Calculated properties

PBEsol run on Ba5Se4Te in #71 (remark: doubtful) finished: electron effective mass m* = 0.40 m₀
r²SCAN run on B-Gd2O3, Sc dopant on a Gd site (site 1 of 3), with 16.7% scandium finished: M_tot per cell = 35 Bohr magnetons, max. atomic spin moment m_s = 6.752 Bohr magnetons
PET-MAD-S 1.6 (machine-learned potential) run on CdZn3S4 in #8, (010) surface plane, 3.9 Å thick finished: surface energy per unit area = 0.4 J/m2
LDA run on LiIn2BiS2 in #119 finished: computed band gap = 0.0 eV
PBEsol run on Cu2ZnHg3B2Se8 in #5 finished: ΔE_f = -0.2 eV/atom
PBEsol run on K3Na2I5 in #71, (010) surface plane, 13.7 Å thick finished: computed lowest direct bandgap = 3.827 eV
LDA run on Hg3SSe2 in Cc, (010) surface, 12.8 Å film finished: IP = 5.5 eV
LDA run on Ti2Sn3Se10 in #2, Bi dopant on a Se site (site 2 of 5), on 1 of 20 sublattice sites (remark: doubtful: it includes the strain energy of another functional's geometry) finished: substitution energy = 0.8 eV
r²SCAN run on Co7Ge3Si in #156 (remark: doubtful) finished: ΔE_f = 0.0 eV/atom
B3PW91 run on MoSSe in #58 finished: computed band gap = 1.9 eV; vs lab value: MoSSe (P3m1): band gap = 1.96 eV (film, 1 layer, 13 K, scanning tunnelling spectroscopy)
r2SCAN+rVV10 run on Ni4Au2Sn7 in #12, (100) surface plane, 6.6 Å thick finished: density of states within about 0.2 eV of the Fermi energy = 0.619 states/eV per atom
PBEsol run on TaMnPt2 in #123, Nb dopant on a Ta site, on 1 of 8 sublattice sites (remark: doubtful: the average over energy may be far from the value at the Fermi level itself, and can even change the other way) finished: density of states within about 0.4 eV of the Fermi energy = 0.468 states/eV per atom, spin polarisation near the Fermi level = -41.59 %
HSE06 run on Li2MgGeTe4 in #82, Sb dopant on a Te site, on 1 of 16 sublattice sites finished: substitution energy = 1.8 eV
r²SCAN run on PdAu7 in #225 finished: density of states within about 0.4 eV of the Fermi energy = 0.284 states/eV per atom
PBEsol+DMFT run on RhCoHgGa in #216 finished: largest screened d-shell local moment in the paramagnetic phase = 0.519 Bohr magnetons, largest instantaneous d-shell magnetic moment = 1.489 Bohr magnetons, m*/m_band = 1.889
TASK run on EuCl2 in Pnma, neutral Cl vacancy (12-fold site), 24-atom cell finished: M_tot per cell = 57 Bohr magnetons, max. atomic spin moment m_s = 6.683 Bohr magnetons